{"formula": "CO2", "sg": "P4_2/mnm", "case": "at 0.5 GPa", "xc": "SCAN+rVV10", "remark": "doubtful", "orientationally averaged effective hole mass (harmonic average) [m₀]": 2.604}
{"formula": "GdSF", "sg": "P4/nmm", "lab value": "band gap = 2.53 eV (optical absorption edge)", "xc": "HSE06+SOC", "calculated Eg [eV]": 1.74}